SnH (P42/mmc)
functional: revPBE
theoretical VBM–CBM gap: 0.00 eV

GaInO3 (R32), uniaxially strained by -0.75% along [0001]
functional: HSE06@PBE
theoretical VBM–CBM gap: 3.24 eV
lab value: unstrained GaInO3 (β-Ga2O3 type, C2/m): band gap 3.3 eV (approximate)

CSi2O6 (C2)
functional: LAK
theoretical VBM–CBM gap: 6.76 eV

HfSn3O8 (P-4m2)
functional: HSE06@PBE
theoretical VBM–CBM gap: 2.80 eV

MgAlCH (P4/mmm), +0.75% uniaxial strain along [110]
functional: r2SCAN meta-GGA
theoretical VBM–CBM gap: 0.00 eV

Ba2SrTi3O9 (P4mm)
functional: HSE06 hybrid DFT
theoretical VBM–CBM gap: 3.29 eV

lead iron tantalate (Fm-3m)
functional: r2SCAN0
theoretical VBM–CBM gap: 4.23 eV

Ga4PAs3 (Amm2)
functional: r2SCAN+rVV10
theoretical VBM–CBM gap: 1.29 eV
lab value: Ga4PAs3 (alloy, F-43m): band gap 1.72 eV (film, photoluminescence)

CaSrO4 (I422)
functional: GW (G₀W₀@PBE)
theoretical VBM–CBM gap: 5.06 eV

beta-tin germanium
functional: GFN1-xTB (tight binding)
theoretical VBM–CBM gap: 0.00 eV

InGaAl5As7 (Cm), uniaxially strained by +2% along [010]
functional: PBE0@PBE
theoretical VBM–CBM gap: 2.31 eV

Hf2ZrCN2 (C2/m), Immm configuration
functional: GGA-PBE
theoretical VBM–CBM gap: 0.00 eV

galena (PbS) (Fm-3m)
functional: B3LYP
theoretical VBM–CBM gap: 1.57 eV
lab value: band gap 0.41 eV (cubic, 298 K)

silver(I) nitrate (R-3c), cell parameters taken from NaNO3
functional: r2SCAN meta-GGA
theoretical VBM–CBM gap: 1.89 eV

Mn6InGaC2 (P4/mmm)
functional: revPBE
theoretical VBM–CBM gap: 0.00 eV

CdZnS2 (P-4m2), at 4.5 GPa
functional: PBE+D3
theoretical VBM–CBM gap: 1.57 eV

TiSeTe (P63mc)
functional: r2SCAN meta-GGA
remark: doubtful: so small a gap may close between the k-points
theoretical VBM–CBM gap: 0.08 eV

Ti2SSe3 (P-3m1), ordered P-3m1 structure with 25% unlike-atom pairs
functional: vdW-DF-C09
theoretical VBM–CBM gap: 0.00 eV

BaPSe3 (P21/c)
functional: HSE06@PBE
theoretical VBM–CBM gap: 3.08 eV

LiAlPI (P63mc)
functional: r2SCAN meta-GGA
theoretical VBM–CBM gap: 0.00 eV

GaAl6N7 (R3m)
functional: DFT-LDA
theoretical VBM–CBM gap: 2.79 eV

Zr5Nb2N7 (C2/m)
functional: r2SCAN meta-GGA
theoretical VBM–CBM gap: 0.00 eV

WMoS2Se2 (P-6m2), biaxially strained by -1.5% in the (0001) plane
functional: PBE+D3(BJ)
theoretical VBM–CBM gap: 0.80 eV
lab value: WMoS2Se2 (alloy, P63/mmc): optical gap 1.74 eV (nanostructure, UV-Vis absorbance)

Al2Si2O7 (Fd-3m), at 6 GPa
functional: HSE03
theoretical VBM–CBM gap: 5.32 eV

Ru7Co (Pmmm)
functional: revPBE
theoretical VBM–CBM gap: 0.00 eV

Ga3N2Sb (P3m1), +1.5% biaxial strain in the (0001) plane
functional: LDA+SOC
theoretical VBM–CBM gap: 0.00 eV

Sc2OSeTe (Cm)
functional: GGA-PBE
theoretical VBM–CBM gap: 0.00 eV

zinc-blende SiGe (F-43m), +3.6% biaxial strain in the (110) plane, other dimensions held
functional: PW91
theoretical VBM–CBM gap: 0.30 eV
lab value: Si0.5Ge0.5 (alloy, amorphous): optical gap 1.45 eV (film, hydrogenated a-Si,Ge:H, about 50 at.% Ge, glow discharge, Tauc plot)

Pd3Sn (Pmmn), cell parameters taken from Ag3Sn
functional: GGA-PBEsol
theoretical VBM–CBM gap: 0.00 eV

AlGa2BN4 (Cm), at 5 GPa
functional: HSE06@PBE
theoretical VBM–CBM gap: 4.31 eV

CsCu2Br3 (Cmcm), uniaxial ε_[010] = +1%, ε⊥ = 0
functional: GLLB-SC
theoretical VBM–CBM gap: 3.70 eV
lab value: unstrained CsCu2Br3 (Cmcm): optical gap 3.89 eV (powder, photoluminescence excitation peak at room temperature)

cubic PbZrO3 (Pm-3m), started as Pm-3m
functional: HSE06@PBE
theoretical VBM–CBM gap: 3.50 eV